First-principles data

HSE03 run on CrCuO₂ (C2/m) finished: largest on-site spin moment = 2.870 μ_B [experiment: CrCuO2 (R-3m): ordered moment 2.8 μB (single crystal, for Cr, 5 K, neutron diffraction)]
BLYP run on CuZn5O6 (Cm) (remark: doubtful) finished: V/N = 12.8 A^3/atom
r²SCAN run on In₆N₅P (Cm) finished: V/N = 17.1 A^3/atom
r²SCAN run on InN₆Sc₅ (P2/m), +2% strain along the [010] axis, no transverse cell relaxation finished: electron effective mass = 0.33 m0
r²SCAN run on Ti2TaCo3 (Cm), -2.4% uniaxial strain along [001] finished: V/N = 13.3 A^3/atom
WC run on tetragonal zircon BiO₄V finished: calculated energy band gap = 2.56 eV
HSE03 run on scacchite (Cl₂Mn) (remark: not the ground state) finished: magnetic moment per atom = 1.67 μB/atom
LDA run on C11b Ge₂Mo, strained +3.6% in shear between [100] and [001] finished: D(E) averaged from about 0.2 eV below to about 0.2 eV above E_F = 0.259 states/eV per atom, mean Fermi speed = 4.023 10⁵ m/s
r²SCAN+rVV10 run on Ga5BN4As2 (P3m1) (remark: doubtful: it includes the strain energy of another functional's geometry) finished: enthalpy of formation = -0.37 eV per atom
MACE-MPA-0 (machine-learned potential) run on Cl₆Cs₂GaLi (R3̄m) finished: elastic stiffness constant C11 = 16.03 GPa, elastic stiffness constant C12 = 22.27 GPa, elastic stiffness constant C13 = 8.03 GPa, elastic stiffness constant C33 = 34.67 GPa, elastic stiffness constant C44 = -2.07 GPa
HSE06@PBE run on O₄SiSn (C2), under biaxial strain of -3% in the (001) plane finished: calculated energy band gap = 4.63 eV
r²SCAN run on Ta2Nb4C3 (C2/m), C2/m order with 50% unlike pairs finished: V/N = 14.0 A^3/atom
PET-OMat-S (machine-learned potential) run on AlB₄Nb (Pmmm) (remark: without LO-TO splitting) finished: highest-frequency Γ mode without LO–TO splitting = 944 cm^-1
GGA-PBEsol run on C₂HfN₃Nb₂Zr₂ (Imm2), +2.4% strain applied along the [100] axis finished: cell parameter a = 3.269 Å, lattice constant b = 4.494 Å, cell length c = 15.82 Å, density = 8.756 g/cm3, avg. NN distance r_NN = 2.232 Å, shortest C–neighbor distance in the first coordination shell = 2.196 Å
PET-OMat-S+D3(BJ) (machine-learned potential) run on 2H-WSe2 (P63/mmc) finished: V/N = 20.0 A^3/atom [experiment: volume 20.26 Å³/atom (diffraction)]
rev-vdW-DF2 run on Cd2HgTe3 (C222), +1% biaxial strain in the (001) plane finished: calculated energy band gap = 0.00 eV
GGA-PBE run on O₆STe (I4/mmm), at 7.5 gigapascals finished: V/N = 13.2 A^3/atom
GLLB-SC run on MgSSeZn (Pmm2), +1% strain applied along the [001] axis finished: reciprocal of the direction-averaged inverse hole effective mass = 0.510 m0
PET-OMat-S (machine-learned potential) run on MnP-type CrP, under biaxial strain of -1.5% in the (100) plane finished: V/N = 11.9 A^3/atom [experiment: unstrained CrP (Pnma): volume 12.47 Å³/atom (diffraction)]
r²SCAN run on BaLi₂O₇Ta₂ (I4/mmm) finished: cell parameter a = 3.993 Å, cell length c = 18.12 Å, density = 7.186 g/cm3, avg. NN distance r_NN = 2.047 Å, shortest Ta–neighbor distance in the first coordination shell = 1.864 Å, maximum distance from Ta to its first-shell neighbors = 2.161 Å
GGA-PBEsol run on Sc2InC (P63/mmc) finished: enthalpy of formation = -0.60 eV per atom
MACE-MPA-0 (machine-learned potential) run on LuTaO4 (I-4m2) finished: elastic stiffness constant C44 = 31.11 GPa, polycrystalline Poisson's ratio ν (Hill average) = 0.369
GGA-PBEsol run on CdSe₂Zn (R3m) finished: density = 5.523 g/cm3, avg. NN distance r_NN = 2.491 Å, cell parameter a = 4.135 Å, cell length c = 20.45 Å, average nearest-neighbor distance at the 4-coordinate Cd site = 2.605 Å
EAM (force field) run on TiAl2 (Cmmm), -1.5% biaxial strain in the (001) plane finished: V/N = 17.0 A^3/atom [experiment: unstrained TiAl2 (Cmmm): volume 16.09 Å³/atom (diffraction)]